Simulation summary

Sn2La (P-3m1)
functional: PET-MAD-S 1.6 (machine-learned potential)
remark: doubtful: it relaxed to a cell whose proportions differ from the given one's by over 8%
average volume per atom: 30.2 Å3/atom

InMgSrRb (F-43m)
functional: r²SCAN
average volume per atom: 38.8 Å3/atom

BiSb3P4Te4 (P1)
functional: r2SCAN+D3(BJ)
average volume per atom: 31.7 Å3/atom

Al4PtIr (C2/m)
functional: HSE
average volume per atom: 14.2 Å3/atom

Sn3CoHf2 (Cmmm)
functional: DFT-LDA
average volume per atom: 21.9 Å3/atom

In2PBi (I-42d)
functional: AM05
average volume per atom: 31.2 Å3/atom

CaF2-type CoSi2
functional: HISS
average volume per atom: 12.2 Å3/atom
experimental value: volume = 12.87 Å³/atom (diffraction)

BeZnTe2 (Pmn21)
functional: SevenNet-l3i5+D3(BJ) (machine-learned potential)
average volume per atom: 24.8 Å3/atom

Al5GaSb6 (P-4m2)
functional: GGA-PBEsol
average volume per atom: 29.2 Å3/atom

MgCN2 (R-3m), +0.5% (11-20) biaxial strain
functional: SevenNet-0 (machine-learned potential)
average volume per atom: 11.3 Å3/atom

Rb2I2BrCl (Cm)
functional: GGA-PBEsol
average volume per atom: 42.1 Å3/atom

Os (P63/mmc)
functional: DFT-LDA
average volume per atom: 13.6 Å3/atom
experimental value: volume = 13.98 Å³/atom (diffraction)